{"formula": "YScNb2O8", "sg": "P2", "xc": "DFT (PBE)", "remark": "doubtful", "effective mass of electrons [m0]": 2.13}
{"formula": "Co3Cu", "sg": "I4/mmm", "case": "(100) surface, 7.0 Å film", "xc": "DFT (PBE)", "average DOS within approximately ±0.2 eV of the Fermi level [states/eV per atom]": 1.127, "spin polarisation near the Fermi level [%]": -77.06, "largest local spin magnetic moment μ_spin [Bohr magnetons]": 1.869}
{"formula": "monoclinic Ga3Al2As2Sb3", "sg": "Cm", "case": "neutral gallium vacancy defect (next to 1 As and 3 Sb), pure-element reservoirs, 30-atom supercell", "xc": "DFT (PBE)", "remark": "doubtful: it includes the strain energy of another functional's geometry", "E_f [eV]": 1.5}
{"formula": "HfZrN2", "sg": "P4/mmm", "xc": "PET-OMat-S (machine-learned potential)", "θD from the mean sound velocity [K]": 516.7}
{"formula": "W2MoSi6", "sg": "C2/m", "case": "(110) surface, 8.5 Å film", "xc": "DFT (r2SCAN)", "average DOS within approximately ±0.2 eV of the Fermi level [states/eV per atom]": 0.331}
{"formula": "monoclinic GeO2", "sg": "C2/m", "case": "vanadium substitutional on germanium (5-fold site), 1 out of 12", "xc": "DFT (r2SCAN)", "calculated widest band gap in the vicinity of the Fermi level [eV]": 1.436, "calculated E_gap (HOMO-LUMO) [eV]": 0.885, "lab value": "undoped GeO2 (amorphous): optical gap = 5.6 eV (absorption edge, fused glass)"}
{"formula": "Ba3Pd6P3SbAs2", "sg": "Cm", "xc": "LAK", "average DOS within approximately ±0.4 eV of the Fermi level [states/eV per atom]": 0.324}
{"formula": "vacancy-ordered double perovskite Cs2PtCl6", "xc": "DFT (r2SCAN)", "density [g/cm^3]": 4.050, "mean nearest-neighbor separation [angstrom]": 2.634, "a [angstrom]": 10.34, "⟨dNN⟩ for Cl [angstrom]": 2.340, "lab value": "density = 4.197 g/cm³, a = 10.19 Å (powder)"}
{"formula": "(010) monoclinic SiCO4 surface", "sg": "Cc", "case": "slab thickness = 11.7 Å", "xc": "DFT (PBE)", "electron affinity χ [eV]": 5.3}
{"formula": "(0001) hcp Ag surface", "sg": "P63/mmc", "case": "slab thickness = 4.8 Å", "xc": "DFT (PBE)", "mean nearest-neighbor separation [angstrom]": 2.931, "height difference between the highest and lowest nuclei in the film [angstrom]": 2.431, "minimum distance between any two atoms [angstrom]": 2.931}
{"formula": "tetragonal TaNbWC3", "sg": "I4mm", "xc": "DFT-LDA", "average DOS within approximately ±0.4 eV of the Fermi level [states/eV per atom]": 0.367}
{"formula": "(110) cubic MgAg2Cd surface", "sg": "Fm-3m", "case": "slab thickness = 7.0 Å", "xc": "DFT (r2SCAN)", "remark": "doubtful: it includes the strain energy of another functional's geometry", "surface formation energy [J/m²]": 0.9}
{"formula": "YAlO3", "sg": "Pnma", "case": "(100) surface, 5.3 Å film", "xc": "revPBE", "remark": "doubtful: it includes the strain energy of another functional's geometry", "surface formation energy [J/m²]": 1.1}
{"formula": "(001) rock-salt ScP surface", "case": "slab thickness = 13.3 Å", "xc": "DFT-LDA", "workfunction [eV]": 4.6}
{"formula": "orthorhombic Cs2PdHgI3Cl3", "sg": "Fmm2", "xc": "DFT (PBE)", "average high-frequency dielectric constant": 5.036, "mean long-wavelength refractive index": 2.244}
{"formula": "monoclinic W3MoGeSi7", "sg": "Cm", "case": "neutral tungsten vacancy defect (site 1 of 3), 36-atom supercell", "xc": "rev-vdW-DF2", "average DOS within approximately ±0.4 eV of the Fermi level [states/eV per atom]": 0.153}
{"formula": "W2Se3Te", "sg": "P3m1", "case": "neutral Se-on-W antisite (next to 6 Se), 24-atom cell", "xc": "PBE+D3(BJ)", "mean radial displacement of the defect's first coordination shell (positive outward) [angstrom]": 0.087, "largest host-atom relaxation distance [angstrom]": 0.173}
{"formula": "ZrN", "sg": "P63/mmc", "case": "(10-10) surface, 8.2 Å film", "xc": "PET-OMat-S (machine-learned potential)", "surface formation energy [J/m²]": 1.5}
{"formula": "(11-20) trigonal TaW2MoN4 surface", "sg": "P3m1", "case": "slab thickness = 4.3 Å", "xc": "DFT (r2SCAN)", "average DOS within approximately ±0.2 eV of the Fermi level [states/eV per atom]": 0.411}
{"formula": "monoclinic SnGeS4", "sg": "P2/m", "case": "2D sheet, number of layers: 2", "xc": "DFT-LDA", "remark": "doubtful: it includes the strain energy of another functional's geometry", "cleavage energy [J/m²]": 0.2}
{"formula": "orthorhombic CrMn2O6", "sg": "Cmce", "xc": "LDA+U", "calculated energy band gap [eV]": 0.5}
{"formula": "monoclinic Y2Lu2S3O3", "sg": "C2", "xc": "MACE-MPA-0 (machine-learned potential)", "E_form [eV per atom]": -2.8}
{"formula": "monoclinic La2ScInO6", "sg": "P21/c", "xc": "DFT (PBEsol)", "E_form [eV per atom]": -3.1}
{"formula": "monoclinic ZrSn2GeO8", "sg": "Pm", "xc": "rigid-ion Morse (force field)", "volume [Å3/atom]": 12}
{"formula": "(100) tetragonal Sr2TiSnO6 surface", "sg": "I4/m", "case": "slab thickness = 8.5 Å", "xc": "DFT (PBEsol)", "calculated energy band gap [eV]": 2.3}
{"formula": "demicheleite-(I) (BiSI)", "sg": "Pnma", "xc": "DFT (r2SCAN)", "volume [Å3/atom]": 33, "lab value": "volume = 29.62 Å³/atom (diffraction)"}
{"formula": "(100) orthorhombic Si3CGe2 surface", "sg": "Imm2", "case": "slab thickness = 3.6 Å", "xc": "DFT (PBEsol)", "calculated smallest direct gap [eV]": 1.313}
{"formula": "NiPS3", "sg": "C2/m", "case": "sheet, 2 layers", "xc": "PBE+D3(BJ)", "remark": "not the ground state", "average DOS within approximately ±0.2 eV of the Fermi level [states/eV per atom]": 0.265, "spin polarisation near the Fermi level [%]": -2.71, "largest local spin magnetic moment μ_spin [Bohr magnetons]": 1.202}
{"formula": "orthorhombic SnSi3", "sg": "Cmcm", "xc": "DFT (r2SCAN)", "a [angstrom]": 8.095, "lattice parameter b [angstrom]": 11.47, "cell length c [angstrom]": 4.032}
{"formula": "orthorhombic GeSi3O8", "sg": "Pmmm", "case": "neutral oxygen self-interstitial, 36-atom supercell", "xc": "PW91", "calculated widest band gap in the vicinity of the Fermi level [eV]": 3.500, "calculated E_gap (HOMO-LUMO) [eV]": 3.500}
{"formula": "(110) tetragonal FeNiZnSn surface", "sg": "P4mm", "case": "slab thickness = 6.4 Å", "xc": "DFT (PBE)", "surface formation energy [J/m²]": 0.7}
{"formula": "(11-20) rhombohedral TiNbCN surface", "sg": "R3m", "case": "slab thickness = 7.7 Å", "xc": "DFT (PBEsol)", "workfunction [eV]": 3.6}